Simulation summary

Calculations on RbNaGeF6 (P312) with PBEsol yield an average volume per atom of 17.3 Å^3/atom.
With PBEsol, we obtain for K2CuC2O6 (Fdd2) an average volume per atom of 14.1 Å^3/atom. Measurements on it find a volume of 14.11 Å³/atom (diffraction).
With LDA, we obtain for InAlS2 (I-42d) (remark: doubtful: it relaxed to a cell whose proportions differ from the given one's by over 8%) an average volume per atom of 22.6 Å^3/atom.
With r²SCAN, we obtain for Ta$_{3}$Zr (Fm-3m) an average volume per atom of 19.0 Å^3/atom.
With r2SCAN+D3(BJ), we obtain for W$_{5}$Se$_{2}$ (I4/mmm) an average volume per atom of 17.2 Å^3/atom.
Calculations on ordered MgW$_{0.5}$Mo$_{0.5}$N$_{2}$ (P-6m2) with PBEsol yield an average volume per atom of 9.6 Å^3/atom.
Calculations on InCa$_{2}$ (Pnma) with optB88-vdW yield an average volume per atom of 31.5 Å^3/atom. When InCa2 (Pnma) is measured, the volume is 32.53 Å³/atom (diffraction).
Calculations on ordered W$_{0.5}$Mo$_{0.5}$N (P-6m2) with r²SCAN yield an average volume per atom of 10.2 Å^3/atom.
Calculations on K$_{2}$RbTlCl$_{4}$ (P2/m) with WC yield an average volume per atom of 31.9 Å^3/atom.
Calculations on Cd$_{4}$BeSe$_{5}$ (I-4) with PET-OMAD-S (machine-learned potential) yield an average volume per atom of 25.4 Å^3/atom.
With r²SCAN, we obtain for Ba2HfSTe2Se (Immm) (remark: doubtful) an average volume per atom of 32.6 Å^3/atom.
With LDA, we obtain for MgHgS2 (C2/c) an average volume per atom of 19.6 Å^3/atom.
With MACE-MPA-0 (machine-learned potential), we obtain for BiNdSbO$_{4}$Cl (I4/mmm) an average volume per atom of 17.3 Å^3/atom.
With r²SCAN, we obtain for W$_{3}$Ti$_{2}$Ta$_{3}$ (Immm) (uniaxial strain ε = -0.8% along [001]) an average volume per atom of 16.8 Å^3/atom.
With LDA, we obtain for MnCdNa$_{2}$Cl$_{6}$ (R3) an average volume per atom of 21.8 Å^3/atom.
Calculations on Pb3HgSe2Te2 (R-3m) with SevenNet-0 (machine-learned potential) yield an average volume per atom of 31.0 Å^3/atom.